Calculated properties

Formula & Symmetry & measured & Functional & Result \\
\hline
triclinic BiMnO(AsO$_4$) & P$\bar{1}$ & - & PBEsol+DMFT at 600 K with no U on the anions & threshold energy hν for an absorption coefficient of 5 per μm (insulator, DMFT) 3.0 eV; DMFT absorption coefficient at 633 nm 0.0 per μm; 633 nm optical reflectivity within DMFT 15 %; calculated paramagnetic bandgap E$_g$ in the dynamical mean-field theory optics calculation 2.5 eV; DMFT solar absorptance of an insulating film 200 nm thick 10 % \\
spinel cadmium ferrite & - & band gap 2.3 eV & PBEsol+DMFT at 600 K with no U on the anions & threshold energy hν for an absorption coefficient of 5 per μm (insulator, DMFT) 2.7 eV; DMFT absorption coefficient at 633 nm 1.1 per μm; 633 nm optical reflectivity within DMFT 14 %; calculated paramagnetic bandgap E$_g$ in the dynamical mean-field theory optics calculation 1.3 eV; share of incident solar energy absorbed by a 200 nm thin film in DMFT 22.7 % \\
2H-silver ferrite & P6$_3$/mmc & AgFeO2 (3-layer polytype, R-3m): optical gap 1.82 eV (powder, diffuse reflectance) & PBEsol+DMFT at 600 K with no U on the anions & threshold energy hν for an absorption coefficient of 5 per μm (insulator, DMFT) 1.9 eV; DMFT absorption coefficient at 633 nm 6.8 per μm; 633 nm optical reflectivity within DMFT 26 %; calculated paramagnetic bandgap E$_g$ in the dynamical mean-field theory optics calculation 1.0 eV; DMFT solar absorptance of an insulating film 200 nm thick 50 % \\
tetragonal Ca$_2$MnO$_4$ (dicalcium manganate) & I4/mmm & - & r²SCAN+DMFT at 600 K with no U on the anions & threshold energy hν for an absorption coefficient of 5 per μm (insulator, DMFT) 2.0 eV; DMFT solar absorptance of an insulating film 200 nm thick 39 %; DMFT absorption coefficient at 633 nm 3.1 per μm; 633 nm optical reflectivity within DMFT 22 %; paramagnetic gap from the DMFT optics calculation 1.2 eV \\
orthorhombic CaV$_2$O$_5$ & Pmmn & - & r²SCAN+DMFT at 600 K with no U on the anions & threshold energy hν for an absorption coefficient of 5 per μm (insulator, DMFT) 1.5 eV; share of incident solar energy absorbed by a 200 nm thin film in DMFT 46.7 %; DMFT absorption coefficient at 633 nm 4.3 per μm; 633 nm optical reflectivity within DMFT 13 % \\
CaCoSi2O6 & C2/c & - & PBEsol+DMFT at 600 K with no U on the anions & threshold energy hν for an absorption coefficient of 5 per μm (insulator, DMFT) 5.5 eV; DMFT absorption coefficient at 633 nm 0.0 per μm; 633 nm optical reflectivity within DMFT 8 %; calculated paramagnetic bandgap E$_g$ in the dynamical mean-field theory optics calculation 3.5 eV; DMFT solar absorptance of an insulating film 200 nm thick 0.00 % \\
MnTeO3 & Pnma & - & PBEsol+DMFT at 600 K with no U on the anions & threshold energy hν for an absorption coefficient of 5 per μm (insulator, DMFT) 3.0 eV; DMFT absorption coefficient at 633 nm 0.0 per μm; 633 nm optical reflectivity within DMFT 17 %; calculated paramagnetic bandgap E$_g$ in the dynamical mean-field theory optics calculation 2.8 eV; DMFT solar absorptance of an insulating film 200 nm thick 6 % \\